Simulation summary

We ran vdW-DF3-opt2 on CeRhAs (Pnma) and found that its bulk modulus K is 107 GPa. Experiment gives it a bulk modulus of 70 GPa (250 K, synchrotron powder XRD in a diamond anvil cell to 2.5 GPa).
When PtPb (P63/mmc) is calculated with r2SCAN-L, the E_f is -0.29 eV/atom. When PtPb (P63/mmc) is measured, the formation enthalpy is -69 kJ/mol (give or take 0.034, by direct synthesis calorimetry).
We ran revPBE on ZrGeO4 (zirconium germanate) (I41/a) and found that its G (polycrystalline average) is 77.8 GPa, its effective isotropic Young modulus Y is 205 GPa, its isotropic Poisson's ratio is 0.319, its C11 is 366 GPa, its C12 is 154 GPa and its C13 is 114 GPa.
We ran optB88-vdW on half-Heusler HfNiSn (F-43m) and found that its calculated minimum direct band gap is 1.09 eV.